Relaxed structures from a DFT study of interstitial Ag in Sb2S3 (Pnma)

They can include metastable forms and reference structures, such as a clean host or a free molecule. Learned potentials proposed many of the starting structures, and made any amorphous part.

A periodic cell (1 Ag, 72 S and 48 Sb atoms, charge +2, atomic moments summing to 0.7 μB), relaxed in r2SCAN+rVV10:
121
Lattice="0 11.4668 -11.2231 0 -11.4668 -11.2231 -11.522 0 -11.2231" pbc="T T T"
Sb -11.418 3.041 -29.601
Sb -9.688 -1.17 -28.031
S -11.488 1.484 -27.015
S -7.675 1.461 -27.027
S -7.753 -2.301 -26.238
Sb -9.571 2.573 -25.749
S -9.687 -5.215 -25.495
S -9.628 6.27 -25.452
S -5.765 0.525 -24.243
S -9.572 0.552 -24.221
Sb -9.672 -3.19 -23.999
Sb -5.834 -3.167 -23.978
S -11.475 -8.079 -23.537
S -11.496 3.468 -23.454
S -7.642 3.46 -23.444
S -7.787 -4.272 -22.693
S -7.703 7.187 -22.706
Sb -11.439 -10.348 -22.525
Sb -3.778 1.133 -22.472
Sb -7.639 1.178 -22.501
Sb -11.467 1.212 -22.442
Sb -9.359 -6.965 -21.868
Sb -9.538 4.586 -21.668
Sb -5.73 4.578 -21.699
S -1.953 -1.432 -21.355
S -9.663 -1.387 -21.325
S -5.825 -1.436 -21.343
S -9.62 10.032 -21.344
S -9.525 -9.208 -20.804
S -1.891 2.235 -20.796
S -9.577 2.308 -20.706
S -5.709 2.319 -20.688
S -11.38 -6.521 -20.105
Sb -3.891 -2.532 -20.117
Sb -7.706 8.948 -20.075
S -7.63 -6.282 -20
Sb -7.731 -2.547 -20.046
S -3.755 5.246 -20.007
S -3.808 -6.235 -19.935
S -11.49 5.228 -19.933
S -7.647 5.231 -19.934
S -7.731 -0.506 -18.567
S -3.888 -0.513 -18.584
S -0.04 -0.53 -18.568
Sb -3.793 3.233 -18.525
S -7.722 10.942 -18.523
Sb -7.634 -8.289 -18.433
Sb -11.493 3.203 -18.411
Sb -7.639 3.19 -18.429
S -9.659 -3.431 -17.827
S -5.826 -3.436 -17.821
S -1.97 -3.443 -17.812
S -9.644 8.018 -17.784
S -5.808 8.017 -17.728
S -1.782 4.377 -17.305
S -9.567 -7.184 -17.197
S -5.76 -7.151 -17.168
S -1.905 -7.157 -17.153
S -5.706 4.293 -17.189
S -9.569 4.29 -17.149
Sb -9.641 -1.197 -16.792
Sb -5.825 -1.152 -16.841
Sb -1.996 -1.176 -16.827
Sb -5.856 10.286 -16.736
Sb -0.078 -4.556 -16.066
Sb -7.731 -4.525 -16.108
Sb -3.9 -4.569 -16.028
Sb -7.78 6.905 -16.021
Sb -3.99 6.896 -15.918
S -3.838 -9.994 -15.8
S -11.512 1.446 -15.805
S -7.628 1.447 -15.836
S -3.764 1.495 -15.824
S -7.739 -2.276 -15.091
S -3.895 -2.298 -15.061
S -0.068 -2.3 -15.06
S -3.933 9.16 -14.929
Sb -9.556 2.535 -14.58
Sb -5.695 2.567 -14.606
Sb -5.764 -8.917 -14.535
Sb -1.903 -8.918 -14.521
Sb -1.886 2.559 -14.458
S -5.823 -5.199 -14.308
S -1.976 -5.22 -14.281
S -5.876 6.231 -14.206
S -1.949 6.248 -14.171
S -9.533 0.496 -13.054
S -5.697 0.545 -13.053
S -1.909 -10.969 -13.027
S -1.871 0.536 -13.011
Sb -5.797 -3.189 -12.779
Sb -1.993 -3.18 -12.797
Sb -9.621 -3.143 -12.689
Sb -1.97 8.328 -12.712
S -3.823 -8.059 -12.253
S -7.595 3.43 -12.309
S -3.779 3.459 -12.274
S -3.895 -4.262 -11.502
S -0.081 -4.248 -11.459
S -3.899 7.216 -11.484
S -0.015 7.222 -11.455
Sb -7.592 1.149 -11.314
Sb -3.791 1.206 -11.263
Sb -1.853 -7.018 -10.671
Sb -5.62 4.59 -10.455
Sb -1.834 4.585 -10.481
S -5.817 -1.377 -10.118
S -2.011 -1.365 -10.146
S -5.708 2.291 -9.539
S -1.894 2.315 -9.5
Sb -0.082 -2.466 -8.994
Sb -0.037 8.914 -8.874
Sb -3.919 -2.446 -8.825
Ag -1.139 -4.941 -7.697
S -0.104 -0.538 -7.329
S -3.919 -0.446 -7.297
Sb -3.816 3.206 -7.177
S -2.243 -3.328 -6.395
Sb -1.966 -1.013 -5.577
Sb -0.039 -4.561 -4.562
S -0.046 -2.236 -3.766

A periodic cell (1 Ag, 72 S and 48 Sb atoms, charge +1), relaxed in r2SCAN+rVV10:
121
Lattice="0 11.4668 -11.2231 0 -11.4668 -11.2231 -11.522 0 -11.2231" pbc="T T T"
Sb -11.521 3.226 -29.674
Sb -9.578 -1.15 -28.089
Sb -11.514 -4.574 -27.295
S -7.705 1.485 -27.052
S -11.501 -2.299 -26.303
S -7.677 -2.252 -26.304
Sb -9.626 2.579 -25.776
S -9.58 -5.201 -25.528
S -9.625 6.266 -25.531
S -5.801 0.491 -24.4
S -9.636 0.54 -24.269
Sb -9.596 -3.181 -24.008
Sb -5.778 -3.164 -24.036
S -7.684 3.446 -23.502
Sb -3.846 1.069 -22.899
S -11.515 -4.275 -22.746
S -7.675 -4.27 -22.75
S -7.691 7.193 -22.747
Sb -11.47 -10.274 -22.495
Sb -7.747 1.19 -22.506
Sb -9.605 -6.89 -21.734
Sb -9.601 4.577 -21.735
Sb -5.769 4.584 -21.705
S -5.727 -1.461 -21.378
S -1.954 -1.459 -21.378
S -9.58 -1.425 -21.387
S -9.623 10.042 -21.387
S -9.623 -9.177 -20.755
S -9.59 2.288 -20.76
S -5.937 2.33 -20.728
S -1.771 2.324 -20.723
Sb -3.84 -2.7 -20.231
Sb -11.518 -2.518 -20.135
Sb -7.673 -2.54 -20.11
Sb -7.685 8.948 -20.134
S -3.842 -6.25 -19.959
S -11.519 -6.217 -19.973
S -7.702 -6.246 -19.973
S -11.504 5.22 -19.975
S -3.847 5.243 -19.962
S -7.691 5.252 -19.976
Ag -3.879 1.185 -19.9
S -7.663 -0.514 -18.593
S -0.015 -0.517 -18.59
S -7.681 10.974 -18.614
S -3.836 -0.766 -18.527
Sb -7.689 3.229 -18.454
Sb -7.699 -8.256 -18.432
Sb -11.505 3.211 -18.432
Sb -3.841 3.401 -18.198
S -5.788 -3.469 -17.789
S -1.894 -3.468 -17.786
S -9.606 -3.42 -17.839
S -9.598 8.046 -17.837
S -5.762 8.062 -17.839
S -5.772 -7.165 -17.185
S -1.914 -7.164 -17.186
S -9.6 -7.134 -17.177
S -9.61 4.335 -17.175
S -5.832 4.423 -17.112
S -1.855 4.427 -17.111
Sb -9.621 -1.15 -16.866
Sb -5.756 10.328 -16.86
Sb -5.816 -1.214 -16.779
Sb -1.858 -1.215 -16.772
Sb -7.691 -4.571 -16.073
Sb -3.84 -4.573 -16.057
Sb -11.52 -4.519 -16.063
Sb -7.687 6.948 -16.063
Sb -3.842 6.973 -16.071
S -3.843 -9.955 -15.863
S -11.504 1.484 -15.827
S -7.664 1.479 -15.807
S -3.845 1.524 -15.813
S -0.027 1.48 -15.81
S -7.702 -2.297 -15.082
S -3.84 -2.311 -15.055
S -3.841 9.227 -15.081
Sb -5.776 -8.851 -14.618
Sb -1.914 -8.851 -14.62
Sb -9.586 2.576 -14.549
Sb -5.775 2.571 -14.499
Sb -1.918 2.572 -14.498
S -5.777 -5.218 -14.313
S -1.908 -5.219 -14.312
S -5.755 6.289 -14.32
S -1.927 6.291 -14.32
S -1.888 -10.972 -13.173
S -9.579 0.539 -13.039
S -5.747 0.523 -13.025
S -1.946 0.522 -13.027
Sb -9.608 -3.18 -12.789
Sb -5.766 -3.186 -12.799
Sb -1.919 -3.188 -12.797
Sb -1.906 8.306 -12.811
S -3.844 -8.027 -12.301
S -0.005 -8.02 -12.271
S -0.008 3.447 -12.25
S -7.68 3.448 -12.248
S -3.844 3.446 -12.237
S -3.841 7.197 -11.555
S -3.843 -4.273 -11.538
S -0.007 7.197 -11.529
Sb -7.662 1.171 -11.282
Sb -0.033 1.171 -11.283
Sb -3.847 1.179 -11.245
Sb -1.915 -6.887 -10.476
Sb -5.767 4.572 -10.488
Sb -1.916 4.573 -10.49
S -5.767 -1.426 -10.178
S -1.918 -1.427 -10.179
S -5.768 2.303 -9.502
S -1.919 2.304 -9.504
Sb -3.842 -2.515 -8.908
Sb -0.005 8.928 -8.889
S -3.841 -0.489 -7.394
S 0.001 -0.493 -7.391
Sb -3.842 3.184 -7.227
S -1.922 -3.403 -6.617
Sb -1.924 -1.138 -5.638
S -0.003 -2.251 -3.86

A periodic cell (72 S and 48 Sb atoms), relaxed in r2SCAN+rVV10:
120
Lattice="0 11.4668 -11.2231 0 -11.4668 -11.2231 -11.522 0 -11.2231" pbc="T T T"
Sb -11.521 3.194 -29.642
Sb -9.602 -1.176 -28.077
S -7.681 1.441 -27.004
S -7.681 -2.294 -26.315
Sb -9.603 2.536 -25.738
S -9.602 -5.214 -25.551
S -9.602 6.253 -25.551
S -9.602 0.516 -24.217
S -5.762 0.516 -24.217
Sb -9.602 -3.192 -24.029
Sb -5.761 -3.192 -24.029
S -7.681 3.44 -23.453
S -7.681 -4.289 -22.763
S -7.681 7.178 -22.763
Sb -7.683 1.174 -22.466
Sb -3.842 1.174 -22.466
Sb -9.6 -6.906 -21.692
Sb -9.6 4.561 -21.692
Sb -5.759 4.561 -21.692
S -9.602 -1.442 -21.393
S -5.761 -1.442 -21.393
S -1.921 -1.442 -21.393
S -9.602 10.025 -21.393
S -9.602 -9.172 -20.705
S -9.602 2.294 -20.705
S -5.761 2.294 -20.705
S -1.921 2.294 -20.705
Sb -7.681 -2.538 -20.127
Sb -3.841 -2.538 -20.127
Sb -7.681 8.929 -20.127
S -11.521 -6.251 -19.94
S -7.68 -6.251 -19.94
S -3.84 -6.251 -19.94
S -11.521 5.216 -19.94
S -7.68 5.216 -19.94
S -3.84 5.216 -19.94
S -7.681 -0.518 -18.605
S -3.84 -0.518 -18.605
S 0.001 -0.518 -18.605
S -7.681 10.949 -18.605
Sb -7.68 -8.272 -18.419
Sb -11.521 3.194 -18.419
Sb -7.68 3.194 -18.419
Sb -3.84 3.194 -18.419
S -9.602 -3.44 -17.842
S -5.762 -3.44 -17.842
S -1.921 -3.44 -17.842
S -9.602 8.027 -17.842
S -5.762 8.026 -17.842
S -9.602 -7.177 -17.152
S -5.761 -7.177 -17.152
S -1.92 -7.177 -17.152
S -9.602 4.29 -17.152
S -5.761 4.29 -17.152
S -1.921 4.29 -17.152
Sb -9.602 -1.176 -16.854
Sb -5.761 -1.176 -16.854
Sb -1.921 -1.176 -16.854
Sb -5.761 10.29 -16.854
Sb -7.682 -4.559 -16.08
Sb -3.841 -4.559 -16.08
Sb -0.001 -4.559 -16.08
Sb -7.682 6.908 -16.08
Sb -3.841 6.908 -16.08
S -3.841 -10.026 -15.781
S -7.681 1.441 -15.781
S -3.841 1.441 -15.781
S 0 1.441 -15.781
S -7.681 -2.294 -15.092
S -3.84 -2.294 -15.092
S 0 -2.294 -15.092
S -3.84 9.173 -15.092
Sb -5.762 -8.93 -14.514
Sb -1.922 -8.93 -14.514
Sb -9.603 2.536 -14.515
Sb -5.762 2.536 -14.515
Sb -1.922 2.536 -14.514
S -5.762 -5.214 -14.328
S -1.921 -5.214 -14.328
S -5.762 6.253 -14.328
S -1.921 6.253 -14.328
S -1.921 -10.951 -12.994
S -9.602 0.515 -12.994
S -5.762 0.516 -12.994
S -1.921 0.515 -12.994
Sb -9.602 -3.192 -12.806
Sb -5.761 -3.192 -12.806
Sb -1.921 -3.192 -12.806
Sb -1.921 8.275 -12.806
S -3.84 -8.027 -12.229
S 0.001 -8.027 -12.229
S -7.681 3.44 -12.229
S -3.84 3.44 -12.229
S 0.001 3.44 -12.229
S -3.84 -4.289 -11.54
S 0 -4.289 -11.54
S -3.84 7.178 -11.54
S 0 7.178 -11.54
Sb -0.002 -10.292 -11.243
Sb -7.683 1.174 -11.243
Sb -3.842 1.174 -11.243
Sb -0.002 1.174 -11.243
Sb -1.918 -6.906 -10.469
Sb -5.759 4.56 -10.469
Sb -1.918 4.56 -10.469
S -5.761 -1.442 -10.17
S -1.921 -1.442 -10.17
S -5.761 2.294 -9.482
S -1.921 2.294 -9.482
Sb -3.841 -2.538 -8.904
Sb 0 -2.538 -8.904
Sb 0 8.929 -8.904
S -3.84 -0.518 -7.382
S 0.001 -0.518 -7.382
Sb -3.839 3.194 -7.196
S -1.921 -3.44 -6.619
Sb -1.921 -1.176 -5.631
Sb -0.001 -4.559 -4.857
S 0 1.441 -4.558
S 0 -2.294 -3.869

A periodic cell (1 Ag, 72 S and 48 Sb atoms, charge +3), relaxed in r2SCAN+rVV10:
121
Lattice="0 11.4668 -11.2231 0 -11.4668 -11.2231 -11.522 0 -11.2231" pbc="T T T"
Sb -11.293 3.164 -29.835
Sb -9.637 -1.102 -28.115
S -11.452 1.393 -27.017
S -7.626 1.431 -27.012
S -7.765 -2.238 -26.379
Sb -9.601 2.506 -25.783
S -9.601 6.224 -25.565
S -9.655 -5.189 -25.548
S -9.541 0.506 -24.204
S -5.754 0.532 -24.167
Sb -5.782 -3.158 -24.103
Sb -9.627 -3.149 -23.997
S -11.483 -7.975 -23.358
S -7.658 3.463 -23.384
S -7.688 -4.284 -22.808
S -7.696 7.228 -22.793
S -11.518 -4.298 -22.748
Sb -11.502 1.085 -22.476
Sb -7.691 1.171 -22.451
Sb -3.87 1.232 -22.378
Sb -9.578 -6.874 -21.655
Sb -9.577 4.553 -21.667
Sb -5.767 4.583 -21.675
S -9.621 -1.442 -21.454
S -5.794 -1.508 -21.413
S -2.032 -1.467 -21.364
S -9.673 9.954 -21.416
S -9.639 2.295 -20.697
S -1.919 2.314 -20.66
S -5.732 2.344 -20.61
S -9.653 -9.085 -20.463
Sb -7.715 -2.575 -20.229
Sb -7.715 8.935 -20.188
Sb -3.963 -2.607 -19.989
S -7.564 -6.254 -19.921
S -3.806 -6.269 -19.909
S -7.74 5.231 -19.93
S -3.845 5.264 -19.884
Sb -11.445 8.877 -19.936
S -7.708 10.996 -18.678
S -7.743 -0.578 -18.631
S -11.51 -0.51 -18.614
S -3.91 -0.529 -18.62
S -0.086 -0.485 -18.642
Sb -7.557 -8.289 -18.364
Sb -7.751 3.175 -18.432
Sb -3.923 3.278 -18.344
S -9.692 8.113 -17.976
S -5.789 -3.45 -17.858
S -1.961 -3.394 -17.855
S -5.89 8.11 -17.946
S -9.607 -3.458 -17.84
S -9.496 -7.22 -17.181
S -5.681 -7.155 -17.083
S -1.91 -7.177 -17.093
S -9.642 4.287 -17.139
S -5.858 4.305 -17.128
S -2.017 4.565 -17.004
Sb -5.8 -1.172 -16.882
Sb -9.659 -1.119 -16.886
Sb -5.829 10.377 -16.937
Sb -1.954 -1.162 -16.781
Sb -11.447 -4.409 -16.401
Sb -4.092 6.985 -16.336
Sb -3.834 -4.55 -16.055
Sb -0.056 -4.548 -16.064
Sb -7.602 -4.625 -15.976
Sb -7.801 6.931 -16.046
S -7.719 1.44 -15.813
S -3.922 1.429 -15.756
S -3.809 -10.029 -15.729
S -3.86 9.149 -15.174
S -3.851 -2.268 -15.097
S -0.025 -2.248 -15.144
S -2.541 5.123 -15.062
S -7.707 -2.346 -15.034
Sb -5.751 -8.929 -14.481
Sb -1.909 -8.876 -14.537
Sb -9.614 2.534 -14.546
Sb -5.783 2.545 -14.533
S -5.875 6.303 -14.434
S -5.718 -5.21 -14.279
S -1.914 -5.2 -14.323
Sb -1.922 2.297 -14.332
Ag -0.644 5.641 -13.635
S -9.624 0.521 -12.997
S -5.849 0.507 -12.985
S -1.908 -10.875 -12.931
Sb -9.576 -3.156 -12.931
S -1.901 0.278 -12.915
Sb -1.923 -3.181 -12.756
Sb -5.752 -3.141 -12.761
S -3.799 3.321 -12.294
S -0.014 3.366 -12.28
Sb -2.008 8.723 -12.337
S -3.844 -7.981 -12.168
S -7.769 3.454 -12.092
S -3.815 7.118 -11.766
S -0.151 7.158 -11.709
S -3.832 -4.29 -11.52
Sb -7.662 1.097 -11.326
Sb -0.053 -10.265 -11.224
Sb -3.849 1.153 -11.13
Sb -1.926 -6.877 -10.412
Sb -5.75 4.544 -10.422
Sb -1.933 4.511 -10.404
S -1.922 -1.456 -10.16
S -5.768 -1.435 -10.217
S -1.931 2.216 -9.484
S -5.71 2.262 -9.489
Sb -3.877 -2.541 -8.928
Sb -0.016 -2.538 -8.922
S -0.045 5.199 -8.704
S -0.041 -6.168 -8.62
S -3.861 -0.503 -7.41
Sb -0.01 3.18 -7.167
Sb -3.811 3.182 -7.129
S -1.922 -3.403 -6.688
Sb -1.988 -1.157 -5.609
S -0.015 1.429 -4.551
S -0.057 -2.314 -3.923

A periodic cell (1 Ag, 72 S and 48 Sb atoms, charge -1), relaxed in r2SCAN+rVV10:
121
Lattice="0 11.4668 -11.2231 0 -11.4668 -11.2231 -11.522 0 -11.2231" pbc="T T T"
S -11.492 -0.502 -29.763
Sb -9.494 -1.17 -28.065
Sb -11.459 -4.537 -27.248
S -7.692 1.455 -27
S -7.663 -2.287 -26.276
Sb -9.601 2.589 -25.776
S -9.63 -5.179 -25.471
S -9.475 6.2 -25.344
S -5.786 0.514 -24.206
S -9.595 0.583 -24.224
Sb -5.762 -3.157 -23.973
Sb -9.559 -3.121 -23.943
S -11.51 -8.059 -23.458
S -7.696 3.468 -23.42
S -7.766 -4.283 -22.626
S -11.477 7.225 -22.63
S -7.579 7.166 -22.626
Sb -11.508 -10.319 -22.446
Sb -7.722 1.151 -22.432
Sb -3.869 1.152 -22.443
Sb -9.484 -6.931 -21.766
Sb -5.882 4.544 -21.729
Sb -9.646 4.587 -21.659
S -9.418 -1.303 -21.491
S -5.766 -1.399 -21.296
S -1.939 -1.427 -21.292
S -9.643 10.063 -21.301
S -9.632 -9.143 -20.659
S -9.624 2.301 -20.699
S -5.769 2.3 -20.68
S -1.929 2.264 -20.71
Sb -7.646 8.946 -20.273
Sb -7.724 -2.537 -20.209
Sb -3.854 -2.535 -20.041
S -7.668 -6.265 -19.937
S -3.84 -6.261 -19.898
S -7.699 5.205 -19.919
S -3.844 5.16 -19.935
S -7.564 10.921 -18.551
S -7.769 -0.553 -18.52
S -3.878 -0.499 -18.535
Sb -7.687 -8.288 -18.417
Sb -7.694 3.174 -18.404
Sb -3.842 3.17 -18.378
Sb -0.004 3.178 -18.41
S -5.781 -3.454 -17.75
S -1.921 -3.4 -17.802
S -9.585 8.018 -17.778
S -9.711 -3.537 -17.686
S -5.654 7.926 -17.687
S -9.599 -7.182 -17.156
S -5.768 -7.177 -17.133
S -1.927 -7.162 -17.114
S -9.612 4.293 -17.13
S -5.777 4.285 -17.144
S -1.934 4.304 -17.129
Sb -9.635 -1.247 -16.813
Sb -5.817 -1.172 -16.816
Sb -1.91 -1.152 -16.809
Sb -5.676 10.236 -16.847
Sb -7.708 -4.574 -15.983
Sb -3.903 -4.547 -16.009
Sb -7.634 6.912 -16.019
Sb -11.514 -4.637 -15.802
S -7.682 1.465 -15.776
S -0.001 1.479 -15.765
Sb -3.848 6.849 -15.817
S -3.85 -9.993 -15.744
S -3.862 1.489 -15.747
S -7.712 -2.288 -15.042
S -3.829 -2.272 -15.037
S 0 -2.269 -15.042
S -3.907 9.09 -14.773
S -11.439 -2.401 -14.746
Sb -5.776 -8.92 -14.487
Sb -1.928 -8.917 -14.456
Sb -9.603 2.537 -14.472
Sb -5.788 2.613 -14.539
Sb -1.922 2.609 -14.516
S -1.915 -5.205 -14.268
S -5.734 -5.175 -14.242
S -5.884 6.223 -14.142
S -1.927 6.17 -14.048
S -1.927 -10.962 -12.967
S -9.607 0.492 -12.995
S -5.778 0.594 -13.003
S -1.921 0.585 -13.016
Sb -1.895 -3.105 -12.946
Sb -9.619 -3.168 -12.753
Sb -5.823 -3.074 -12.693
Sb -1.925 8.287 -12.703
S -3.863 -8.057 -12.233
S -7.69 3.502 -12.21
S -3.835 3.487 -12.225
S -0.006 3.495 -12.224
S -3.805 -4.171 -11.511
S -0.024 -4.183 -11.502
S -3.906 7.23 -11.41
Sb -0.001 1.225 -11.26
Sb -7.619 1.122 -11.231
Sb -3.828 1.228 -11.233
Sb -1.927 -6.961 -10.517
Sb -5.735 4.585 -10.456
S -6.085 -1.256 -10.429
Sb -1.933 4.604 -10.441
S -1.893 -1.247 -10.308
S -5.75 2.295 -9.49
S -1.931 2.315 -9.501
Sb -3.598 -2.689 -9.24
Sb -0.159 -2.589 -9.179
Sb -0.017 8.929 -8.814
S -0.027 -6.286 -8.714
S -0.018 5.204 -8.67
Ag -1.897 -4.587 -8.3
S -3.709 -0.646 -7.309
S -0.107 -0.615 -7.318
Sb -3.839 3.184 -7.132
Sb -0.011 3.181 -7.125
S -1.899 -3.498 -6.033
Sb -1.916 -1.046 -5.599
S -0.008 1.477 -4.53

A periodic cell (1 Ag, 72 S and 48 Sb atoms, atomic moments summing to 0.5 μB), relaxed in r2SCAN+rVV10:
121
Lattice="0 11.4668 -11.2231 0 -11.4668 -11.2231 -11.522 0 -11.2231" pbc="T T T"
S -11.51 -0.498 -29.764
Sb -9.558 -1.159 -28.034
Sb -11.496 -4.54 -27.242
S -7.701 1.452 -26.983
S -7.676 -2.286 -26.265
Sb -9.611 2.571 -25.734
S -9.622 -5.189 -25.474
S -9.51 6.224 -25.37
S -5.793 0.514 -24.196
S -9.615 0.559 -24.198
Sb -9.589 -3.157 -23.963
Sb -5.79 -3.167 -23.939
S -11.518 -8.063 -23.451
S -7.699 3.453 -23.417
S -7.753 -4.271 -22.635
S -11.495 7.226 -22.647
S -7.617 7.192 -22.638
Sb -11.52 -10.331 -22.444
Sb -3.86 1.139 -22.44
Sb -7.702 1.164 -22.429
Sb -9.516 -6.921 -21.72
Sb -5.854 4.546 -21.717
Sb -9.638 4.589 -21.641
S -9.544 -1.341 -21.372
S -5.788 -1.414 -21.293
S -1.931 -1.428 -21.305
S -9.6 10.057 -21.309
S -9.61 -9.169 -20.682
S -1.926 2.246 -20.719
S -9.621 2.309 -20.68
S -5.771 2.293 -20.691
Sb -7.724 -2.523 -20.101
Sb -7.648 8.947 -20.148
Sb -3.857 -2.528 -20.046
S -7.687 -6.259 -19.913
S -3.85 -6.243 -19.884
S -7.686 5.208 -19.912
S -3.856 5.153 -19.946
S -7.741 -0.532 -18.507
S -3.858 -0.497 -18.536
S -7.63 10.932 -18.525
Sb -7.69 -8.282 -18.385
Sb -7.686 3.183 -18.385
Sb -3.843 3.18 -18.357
Sb -0.009 3.185 -18.369
S -5.778 -3.435 -17.76
S -1.925 -3.416 -17.785
S -9.598 8.025 -17.758
S -9.677 -3.497 -17.722
S -5.694 7.961 -17.728
S -9.609 -7.174 -17.123
S -5.777 -7.174 -17.114
S -1.93 -7.172 -17.108
S -9.599 4.293 -17.117
S -5.767 4.293 -17.122
S -1.929 4.338 -17.135
Sb -9.642 -1.232 -16.766
Sb -5.795 -1.16 -16.8
Sb -1.92 -1.154 -16.804
Sb -5.718 10.237 -16.796
Sb -7.708 -4.561 -15.989
Sb -3.871 -4.54 -16.003
Sb -7.65 6.91 -16.011
Sb -11.509 -4.597 -15.829
S -7.674 1.456 -15.759
S -0.015 1.486 -15.754
Sb -3.865 6.875 -15.843
S -3.855 -10.011 -15.748
S -11.518 1.458 -15.749
S -3.848 1.491 -15.748
S -7.696 -2.281 -15.034
S -3.836 -2.274 -15.025
S -0.009 -2.281 -15.024
S -11.462 -2.335 -14.834
S -3.905 9.138 -14.85
Sb -5.781 -8.926 -14.494
Sb -1.925 -8.925 -14.479
Sb -9.594 2.54 -14.486
Sb -5.776 2.584 -14.503
Sb -1.928 2.589 -14.475
S -1.929 -5.208 -14.25
S -5.749 -5.179 -14.239
S -5.856 6.231 -14.154
S -1.929 6.215 -14.1
S -1.927 -10.965 -12.97
S -9.589 0.509 -12.977
S -5.762 0.564 -12.974
S -1.929 0.568 -12.988
Sb -1.911 -3.133 -12.863
Sb -9.596 -3.166 -12.721
Sb -5.792 -3.128 -12.719
Sb -1.93 8.309 -12.693
S -3.854 -8.064 -12.23
S -7.682 3.463 -12.193
S -3.842 3.486 -12.199
S -0.013 3.49 -12.203
S -3.823 -4.182 -11.47
S -0.022 -4.194 -11.47
S -3.886 7.228 -11.422
Sb -7.666 1.157 -11.213
Sb -3.85 1.219 -11.219
Sb -0.007 1.222 -11.229
Sb -1.926 -7 -10.568
Sb -5.741 4.589 -10.427
Sb -1.929 4.598 -10.423
S -5.88 -1.325 -10.205
S -1.906 -1.267 -10.237
S -5.76 2.304 -9.465
S -1.928 2.326 -9.455
Sb -3.708 -2.567 -9.112
Sb -0.094 -2.52 -9.064
Sb 0.001 8.941 -8.828
S -0.003 -6.302 -8.722
S -0.006 5.222 -8.659
Ag -1.928 -4.644 -8.292
S -3.754 -0.607 -7.307
S -0.088 -0.582 -7.296
Sb -3.847 3.192 -7.144
Sb -0.007 3.189 -7.139
S -1.913 -3.473 -6.112
Sb -1.932 -1.061 -5.557

A periodic cell (1 Ag, 36 S and 24 Sb atoms, charge +1), relaxed in r2SCAN+rVV10:
61
Lattice="0 0 -11.2231 0 -11.4668 0 -11.522 0 0" pbc="T T T"
Sb -1.929 -7.057 -10.698
Sb -5.835 -6.959 -10.6
Sb -9.545 -6.947 -10.582
S -1.935 -1.401 -10.178
S -9.606 -1.424 -10.105
S -5.78 -1.434 -10.101
S -1.925 -9.256 -9.591
S -9.609 -9.21 -9.573
S -5.767 -9.214 -9.57
Sb -3.846 -2.535 -8.941
Sb -0.006 -2.52 -8.937
S -11.471 -6.356 -8.822
S -3.902 -6.381 -8.83
S -7.687 -6.305 -8.802
Sb -7.69 -2.595 -8.832
Ag -1.95 -5.022 -8.09
Sb -7.667 -8.325 -7.258
S -7.683 -0.582 -7.319
S -3.803 -0.575 -7.315
S -0.033 -0.565 -7.312
Sb -11.494 -8.335 -7.228
Sb -3.845 -8.347 -7.222
S -9.613 -3.509 -6.562
S -5.731 -3.506 -6.569
S -1.894 -3.435 -6.282
S -9.576 -7.224 -5.981
S -5.751 -7.218 -5.988
S -1.905 -7.171 -6.022
Sb -9.599 -1.246 -5.574
Sb -5.768 -1.245 -5.579
Sb -1.927 -1.079 -5.542
Sb -7.663 -4.6 -4.82
Sb -11.487 -4.6 -4.707
Sb -3.829 -4.596 -4.707
S -7.707 -10.081 -4.642
S -3.856 -10.034 -4.628
S -0.033 -10.029 -4.628
S -7.672 -2.332 -3.843
S -3.863 -2.318 -3.756
S -11.48 -2.324 -3.745
Sb -9.61 -8.976 -3.381
Sb -5.8 -8.981 -3.38
Sb -1.941 -8.959 -3.306
S -1.904 -5.251 -2.983
S -9.545 -5.242 -3.008
S -5.773 -5.238 -3.009
S -9.603 -10.997 -1.843
S -5.78 -11 -1.841
S -1.934 -11.003 -1.84
Sb -9.566 -3.199 -1.529
Sb -5.754 -3.196 -1.528
Sb -1.899 -3.178 -1.534
S -7.688 -8.082 -1.077
S -3.851 -8.095 -1.098
S -0.011 -8.097 -1.103
S -11.489 -4.267 -0.248
S -7.651 -4.295 -0.222
S -3.82 -4.266 -0.243
Sb -7.702 -10.361 -0.085
Sb -3.867 -10.363 -0.074
Sb -0.012 -10.359 -0.077

A periodic cell (1 Ag, 36 S and 24 Sb atoms, charge +3), relaxed in r2SCAN+rVV10 with forces of up to 0.12 eV/Å left:
61
Lattice="0 0 -11.2231 0 -11.4668 0 -11.522 0 0" pbc="T T T"
Sb -11.334 -10.22 -11.188
Sb -9.321 -6.923 -10.569
Sb -5.496 -6.962 -10.426
Sb -1.625 -6.824 -10.393
S -5.908 -1.587 -10.143
S -9.75 -1.47 -10.126
S -2.223 -1.411 -10.099
S -9.443 -9.249 -9.573
Ag -3.651 -10.918 -9.488
S -5.585 -9.269 -9.41
S -1.645 -9.064 -9.346
Sb -7.852 -2.625 -8.879
S -7.485 -6.354 -8.757
Sb -4.038 -2.751 -8.847
Sb -0.135 -2.477 -8.76
S -11.29 -6.188 -8.713
S -3.692 -6.205 -8.666
S -7.807 -0.56 -7.378
S -4.005 -0.642 -7.367
S -0.175 -0.449 -7.333
Sb -11.343 -8.243 -7.234
Sb -3.671 -8.248 -7.199
Sb -7.593 -8.325 -7.131
S -9.808 -3.389 -6.675
S -5.877 -3.473 -6.623
S -2.029 -3.444 -6.581
S -5.663 -7.182 -5.92
S -1.723 -7.163 -5.925
S -9.406 -7.125 -5.893
Sb -6.024 -1.235 -5.585
Sb -9.752 -1.134 -5.649
Sb -2.035 -1.22 -5.501
Sb -3.985 -4.557 -4.852
Sb -0.113 -4.539 -4.872
Sb -7.824 -4.558 -4.763
S -3.752 -9.92 -4.673
S -11.387 -10.016 -4.577
S -7.601 -10.04 -4.582
S -0.126 -2.265 -3.859
S -7.822 -2.23 -3.881
S -3.971 -2.316 -3.826
Sb -5.686 -8.736 -3.57
Sb -1.781 -8.769 -3.514
Sb -9.498 -8.898 -3.286
S -9.704 -5.16 -3.07
S -5.914 -5.212 -3.097
S -2.012 -5.227 -3.124
S -5.668 -10.964 -2.001
S -1.784 -10.97 -2.027
S -9.495 -10.945 -1.762
Sb -2.024 -3.216 -1.65
Sb -9.7 -3.168 -1.471
Sb -5.856 -3.202 -1.5
S -3.677 -7.931 -1.193
S -11.411 -7.997 -1.014
S -7.491 -8.05 -0.99
Sb -3.712 -10.257 -0.78
S -7.784 -4.331 -0.259
S -3.923 -4.322 -0.317
S -0.11 -4.253 -0.287
Sb -7.578 -10.332 -0.059
